Q: What does rev-vdW-DF2 give for the VRuCoGa(110) surface (P4mm, no. 99) (6.3 Å thick layer)?
A: The work function φ is 5.03 eV.

Task: estimate the DFT (PBEsol) result for a neutral interstitial H atom (H_i) in CoPdGe4 (R-3m, no. 166) (24-atom supercell) (remark: doubtful: it relaxed to a cell whose proportions differ from the given one's by over 8%).
Answer: near-Fermi-level density of states (DOS, window half-width ≈ 0.4 eV) 0.368 states/eV per atom

Q: What does DFT (r2SCAN) give for Na incorporated on the Ge sublattice (NaGe) in GeBi2Te4 (R-3m, no. 166) (sublattice concentration 1/4)?
A: The computed widest band gap in the vicinity of the Fermi level is 0.921 eV and the computed gap between the highest occupied and lowest unoccupied levels is 0.000 eV.
Experiment gives undoped GeBi2Te4 (R-3m) a band gap of 0.2 eV.

Task: estimate the DFT (PBEsol) result for the (010) surface of Ag4CuIn (Amm2) (4.4 Å film).
Answer: γ_surf 1.07 J m-2

Task: estimate the AM05 result for CoPdP (P4/nmm, no. 129).
Answer: near-Fermi-level density of states (DOS, window half-width ≈ 0.4 eV) 0.304 states/eV per atom

Q: What does hybrid DFT (HSE06) give for Sb incorporated on the Ru sublattice (SbRu) in Ru2Al3 (I4/mmm, no. 139) (sublattice concentration 1/10) (remark: doubtful: the average over energy may be far from the value at the Fermi level itself, and can even change the other way)?
A: The near-Fermi-level density of states (DOS, window half-width ≈ 0.4 eV) is 0.219 states/eV per atom.

Q: What does DFT (r2SCAN) give for a neutral Sn-on-Zn antisite in Ca4ZnSn2 (R-3m) (28-atom cell)?
A: The mean outward displacement of first-shell atoms from the defect site is 0.039 angstrom and the max. displacement of host atoms is 0.044 angstrom.

Task: estimate the DFT (PBEsol) result for the InAl3As3Sb(11-20) surface (P3m1, no. 156) (8.3 Å thick layer).
Answer: VBM depth below vacuum 5.16 eV